DFT results

Formula & Symmetry & System & Functional & Result & observed \\
\hline
rock-salt NaBr & Fm$\bar{3}$m & 2 GPa & PBEsol & bulk modulus B$_{0}$ 31 GPa & NaBr (NaCl structure, Fm-3m) at ambient pressure: bulk modulus = 19.9 GPa (298 K, adiabatic) \\
AlB2-type NbB$_{2}$ & P6/mmm & uniaxially strained by +2% along [11$\bar{2}$0], zero transverse strain & r2SCAN & min. optical phonon freq. at Γ (imag. as negative) 395.9 cm⁻¹; λ$_{e}$-ph 0.844; mean free path of electrons at room temperature 6.265 nm & unstrained NbB2 (P6/mmm): electron–phonon coupling constant = 0.36 (polycrystal, by McMillan's formula, McMillan formula from calorimetric Tc and Debye temperature) \\